First-principles data

K2S3O10 (space group C2, monoclinic) / GGA-PBE / ρ_calc 1.88 g cm⁻³ / crystal binding energy relative to isolated atoms 4.31 eV atom⁻¹
ε-Fe2O3 / r2SCAN+U / ρ_calc 4.97 g cm⁻³ / ΔE vs. competing phases 34 meV atom⁻¹ [expt.: Fe2O3 (hematite, R-3c): density 5.26 g/cm³ (from specific gravity)]
GdW3C4 (space group R3m, rhombohedral) / r2SCAN meta-GGA / ρ_calc 13.62 g cm⁻³ / ΔE vs. competing phases 249 meV atom⁻¹ / crystal binding energy relative to isolated atoms 7.30 eV atom⁻¹ / electronic density of states at the Fermi level N(E_F) 0.37 per eV per atom
PBr2Cl (space group P-1, triclinic) / r2SCAN+D4 / atomic volume 31.6 Å³ per atom
NaPO3NH3 (space group P63) / r2SCAN meta-GGA / atomic volume 9.5 Å³ per atom
Mn2TlSbTe (space group I4_1md, tetragonal) / r2SCAN meta-GGA / site magnetic moment (max.) 4.18 μB / saturation magnetic polarisation J_s 0.00 T / FM stabilisation energy against the most favourable competing order -329 meV per magnetic atom
Ca2Er6P7 (space group Fm-3m) / r2SCAN meta-GGA / ρ_calc 6.03 g cm⁻³ / ΔE vs. competing phases 196 meV atom⁻¹ / electronic density of states at the Fermi level N(E_F) 0.14 per eV per atom
Heusler ScPt2Al / r2SCAN meta-GGA / ρ_calc 11.98 g cm⁻³ / crystal binding energy relative to isolated atoms 5.93 eV atom⁻¹ / electronic density of states at the Fermi level N(E_F) 0.42 per eV per atom
KLiFe2O4 (space group Ama2) / r2SCAN meta-GGA / total magnetic moment per atom 0.00 μB per atom
Li5FeN2 (space group P6/mmm) / r2SCAN meta-GGA / E_form -0.41 eV atom⁻¹
BaV2ReO8 (space group P-3m1, trigonal) / r2SCAN meta-GGA / atomic volume 15.9 Å³ per atom
CsNi(CN)2Cl (space group I4/mmm, tetragonal) / r2SCAN meta-GGA / site magnetic moment (max.) 1.62 μB / saturation magnetic polarisation J_s 0.00 T / FM stabilisation energy against the most favourable competing order -2 meV per magnetic atom
Co2SiO4 (space group Fd-3m), double counting: fixed, kelvin: 600 / PBEsol+DMFT at 600 K with a fixed double counting, paramagnetic / maximum persistent local magnetic moment along one axis in the paramagnetic state (DMFT) 2.8 μB / maximum DMFT instantaneous local moment √⟨m_z²⟩ 2.84 μB
SnTe (space group Pm-3m) / r2SCAN+rVV10 / E_form 0.00 eV atom⁻¹ [expt.: SnTe (Fm-3m): formation enthalpy -15.04 kcal/mol, or -0.3261 eV/atom]
Li4Si3O8 (space group P-4, tetragonal) / r2SCAN meta-GGA / total magnetic moment per atom 0.00 μB per atom
ScHCl2 (space group P63/mmc) / derived from G0W0 with the Bethe-Salpeter equation (from r2SCAN) / computed optical bandgap mismatch relative to a target of 4.4 eV 0.04 eV
KGd4O2N3 (space group R-3m) / r2SCAN meta-GGA / E_form -2.23 eV atom⁻¹
CsLiMn2As2 (space group P4mm, tetragonal) / HSE06 hybrid DFT / atomic volume 26.6 Å³ per atom
kyawthuite (BiSbO4) / PBEsol, harmonic / lowest zone-centre optic phonon wavenumber calculated with PBEsol (negative when imaginary) 56 1/cm / PBEsol wavenumber of the highest mode at q = 0 with no LO-TO correction 734 1/cm / lowest cell-doubling zone-boundary phonon frequency from PBEsol (imaginary frequencies given as negative) 32 1/cm / largest imaginary phonon frequency from PBEsol (shown as negative, 0 if none) 0 1/cm / upper edge of the PBEsol phonon spectrum 746 1/cm / PBEsol mean phonon frequency ⟨ω⟩ 337 1/cm [expt.: highest zone-centre phonon 783 cm⁻¹ (powder, Raman)]
NaBiCl4 (space group I41/a) / r2SCAN+rVV10 / E_form -1.49 eV atom⁻¹
BeAl2S4 (space group I-42m, tetragonal) / r2SCAN+rVV10 / atomic volume 19.0 Å³ per atom
Ra6Pr2Co4O15 (space group Cc, monoclinic) / r2SCAN meta-GGA (remark: 4f moments left out; the magnetic order is undecided) / total magnetic moment per atom 0.30 μB per atom
RaSrHf2O6 (space group P4/mmm, tetragonal) / HSE06 hybrid DFT / computed band gap 5.18 eV
LiH2PO4 (space group Fdd2, orthorhombic) / HSE06 hybrid DFT / total magnetic moment per atom 0.00 μB per atom
Rb2PdCr9S16 (space group P1) / r2SCAN meta-GGA / site magnetic moment (max.) 2.74 μB / saturation magnetic polarisation J_s 0.00 T / FM stabilisation energy against the most favourable competing order -4 meV per magnetic atom
zinc-blende HgTe / GGA-PBE / ρ_calc 7.41 g cm⁻³ / ΔE vs. competing phases -175 meV atom⁻¹ / crystal binding energy relative to isolated atoms 1.47 eV atom⁻¹ / electronic density of states at the Fermi level N(E_F) 0.011 per eV per atom [expt.: density 8.076 g/cm³ (zincblende, 300 K), cohesive energy 295 kJ/mol (heats of formation)]
BaI2 (space group P-3m1, trigonal) / r2SCAN+rVV10 / total magnetic moment per atom 0.00 μB per atom
SrCa(CO3)2 (space group P2_1/m, monoclinic) / r2SCAN meta-GGA / ρ_calc 3.28 g cm⁻³ / ΔE vs. competing phases 25 meV atom⁻¹ / crystal binding energy relative to isolated atoms 6.04 eV atom⁻¹
Fe3Co4Si (space group Im-3m, cubic), double counting: fixed, kelvin: 1200 / PBEsol+DMFT at 1200 K with a fixed double counting, paramagnetic / paramagnetic DMFT band gap 0.0 eV / maximum persistent local magnetic moment along one axis in the paramagnetic state (DMFT) 2.3 μB / maximum DMFT instantaneous local moment √⟨m_z²⟩ 2.60 μB
Pr3Tm3AuBi2 (space group P-62m, hexagonal) / r2SCAN meta-GGA (remark: 4f moments left out) / total magnetic moment per atom 0.55 μB per atom
Sr2HgSn (space group Fm-3m) / HSE06 hybrid DFT / computed E_g^dir 0.61 eV / ρ_calc 6.19 g cm⁻³ / ΔE vs. competing phases -45 meV atom⁻¹
InAlN2 (space group I-42d), compare: mixture / GGA-PBEsol / volume V from the PBE functional revised for solids (PBEsol) 12.70 Å³ per atom / energy of formation ΔE_f (GGA-PBEsol) -0.705 eV atom⁻¹